Calculated properties

[MACE-MPA-0 (machine-learned potential)] low cristobalite (SiO2): Debye temperature derived from elastic moduli = 555.2 K [measured: Debye temperature = 475 K (α-cristobalite, calorimetric, low-temperature limit, approximate)]
[PET-MAD-S 1.6 (machine-learned potential)] GaAl7P8 (Pm): Debye temperature derived from elastic moduli = 524.3 K
[DFT (PBEsol)] cubic HfO2 (Fm-3m): Debye temperature derived from elastic moduli = 501.6 K [measured: HfO2 (P21/c): Debye temperature = 484 K (polycrystal, from elastic constants, from sonic-resonance elastic moduli)]
[DFT (PBEsol)] Sn3SiO8 (R-3): Debye temperature derived from elastic moduli = 626.7 K
[DFT (PBEsol)] GaAl2P3 (P3m1): Debye temperature derived from elastic moduli = 489.2 K
[PET-OMAD-S (machine-learned potential)] In5AlSb4As2 (Cm): Debye temperature derived from elastic moduli = 207.2 K
[DFT (PBEsol)] Al2PAs (P-4m2): Debye temperature derived from elastic moduli = 442.8 K
[PET-OMAD-S (machine-learned potential)] SnSi7C8 (Pm): Debye temperature derived from elastic moduli = 926.3 K
[DFT-LDA] rock-salt CrN (Fm-3m) (remark: not the ground state): Debye temperature derived from elastic moduli = 687.2 K
[SevenNet-l3i5 (machine-learned potential)] B1 InP: Debye temperature derived from elastic moduli = 259.5 K [measured: InP (F-43m): Debye temperature = 420 K]
[DFT (PBEsol)] CuIr (P4/mmm): Debye temperature derived from elastic moduli = 319.2 K
[AM05] Ti (Fm-3m): Debye temperature derived from elastic moduli = 352.5 K [measured: Ti (phase not stated): Debye temperature = 420 K (mostly from low-temperature calorimetry)]